Simulation summary

strontium monoaluminate (P2₁/c) by DFT-r2SCAN -> theoretical density 3.60 g/cc, decomposition energy (negative if stable) -9 meV atom⁻¹, cohesive energy 6.23 eV atom⁻¹
La₃Sb₂S (Fddd) by r²SCAN+rVV10 -> theoretical density 6.08 g/cc, decomposition energy (negative if stable) 32 meV atom⁻¹, cohesive energy 5.36 eV atom⁻¹, D(E_F) 0.34 per eV per atom
zirconium gallium carbide Zr₅Ga₂C₃ (R3̄m), Gaᵢ by DFT-r2SCAN -> volume occupied by a single inserted Ga atom 6.6 Å³, Δμ_tot of the cell upon incorporation of a single Ga atom 0.00 μB
AlInCu₂Se₃S (P1) by the study of doping limits (r²SCAN+rVV10, against HSE06's band edges) -> E_CBM − E_pin for n-type doping 0.48 eV, E_F − E_V at the p-type doping limit -0.15 eV
β-Ga2O3 (C2/m) by DFT-HSE06 -> computed electronic band gap 4.18 eV; vs expt.: band gap 4.6 eV (β)
barium tin nitride Ba₃SnN (P4/mmm) by DFT-r2SCAN -> average volume per atom 34.0 Å³/atom
silicon dibromide dichloride (P2₁/c), (101) slab by r²SCAN+rVV10 -> surface energy per unit area 0.10 J/m2
kesterite-type copper magnesium tin sulfide, (213) slab by DFT-r2SCAN (remark: may be polar) -> surface energy per unit area 0.59 J/m2
CaPdPb intermetallic (P6̄2m) by DFT-r2SCAN -> heat of formation -0.69 eV atom⁻¹
InSc₃₅Sb₁₈P₁₈ (P3m1) by DFT-r2SCAN -> G 49 GPa, E 124 GPa
magnesium mercury rhodium sulfide Mg₈Hg₃RhS₁₂ (P1), (011̄) slab by DFT-r2SCAN (remark: may be polar) -> surface energy per unit area 0.68 J/m2
CdMg₂TeSe₂ (Imm2) by G0W0 from r²SCAN (with r²SCAN's spin-orbit coupling added) -> computed lowest direct G₀W₀ quasiparticle gap including SOC 2.89 eV, computed offset of the smallest direct gap above the band gap in G0W0 with SOC 0.00 eV
MgH2 (Pbca) by DD-RSH-CAM -> computed electronic band gap 3.87 eV
Zr₇O₈N₄ (P1) by DFT-HSE06 -> computed direct gap E_g^dir 4.20 eV
TbSbTe (P4/nmm) by DFT-HSE06 (remark: 4f levels left out) -> computed electronic band gap 0.00 eV
WC-type vanadium(III) nitride by DFT-r2SCAN -> G 279 GPa, E 664 GPa; vs expt.: VN (Fm-3m): shear modulus 159 GPa (isotropic average); VN (cubic, Fm-3m): Young's modulus 380 GPa (298 K)
indium titanium oxide In₂Ti₂O₇ (C2/m) by r²SCAN+rVV10 -> computed electronic band gap 3.80 eV
sodium lithium gallium selenide Na₃LiGa₄Se₆ (C2/m) by DFT-HSE06 -> computed electronic band gap 2.21 eV
Fe₂Pt₃Al intermetallic (Cmmm), (010) slab by DFT-r2SCAN -> workfunction 4.86 eV
IrSiTe (Pbca) by DFT-r2SCAN -> average volume per atom 19.2 Å³/atom
NaCl-type PaP, (100) slab by DFT-r2SCAN -> surface energy per unit area 1.26 J/m2
HfNi6Ge4 (P-6m2), (10-10) surface, no spin by DFT-r2SCAN -> surface energy per unit area 1.60 J/m2
Ca2ScPt7As3 (I-4m2) by DFT-r2SCAN -> magnetic moment per atom 0.00 μB/atom
Sc₄Mg₃ intermetallic (I4/mmm) by r²SCAN+rVV10 -> average volume per atom 23.7 Å³/atom
titanium germanide Ti₂Ge (I4/mmm) by DFT-r2SCAN -> heat of formation -0.65 eV atom⁻¹
Ga31SbO48 (P1), (210) surface by DFT-r2SCAN -> surface energy per unit area 1.25 J/m2
titanium beryllium boride Ti₂BeB₃ (Pmm2), (110) slab by DFT-r2SCAN -> surface energy per unit area 3.31 J/m2
FeSr₂SbO₆ (C2/m) by r²SCAN+rVV10 -> maximum local magnetic moment 3.90 μB, J_s 0.00 T, ferromagnetic stabilization energy relative to the lowest competing magnetic order -63 meV per magnetic atom
bismuth scandium sulfide BiSc₈S₄ (I4/m) by r²SCAN+rVV10 -> G 33 GPa, E 87 GPa
SiTeS (P21/c) by r²SCAN+rVV10 -> magnetic moment per atom 0.00 μB/atom
double perovskite MoFeCa₂O₆ by r²SCAN+U -> maximum local magnetic moment 3.45 μB, J_s 0.00 T, ferromagnetic stabilization energy relative to the lowest competing magnetic order -8 meV per magnetic atom; vs expt.: ordered moment 4 μB (for Fe, neutron diffraction), saturation moment per atom 0.37 μB (monoclinic double perovskite, ceramic, SQUID magnetometry)
hafnium niobium gallium carbide HfNbGaC (P3̄m1) by DFT-r2SCAN -> average volume per atom 15.3 Å³/atom